Calculated properties

H in an interstitial position (H<sub>i</sub>) in ThTiO<sub>4</sub> in I4<sub>1</sub>/a, no. 88 was studied in the study of a defect in HSE06 (with r2SCAN's lattice and size correction), where its E<sub>C</sub> − E<sub>D</sub> of interstitial hydrogen (HSE06) equals 1.53 eV, its HSE06 defect acceptor level above the VBM equals 4.36 eV, its distance of the deepest charge transition level from the closer band edge, calculated with HSE06 equals 1.53 eV and its H⁺ interstitial formation energy at the valence band edge with respect to gas-phase H<sub>2</sub> (HSE06 hybrid functional) equals -2.16 eV.

Within r2SCAN+U, normal spinel zinc ferrite is found to have a shear elastic modulus of 75 GPa and an elastic modulus of 198 GPa. When it is measured, the shear modulus is 62.5 GPa (single crystal, Hill average of ultrasonic elastic constants of Watanabe et al.).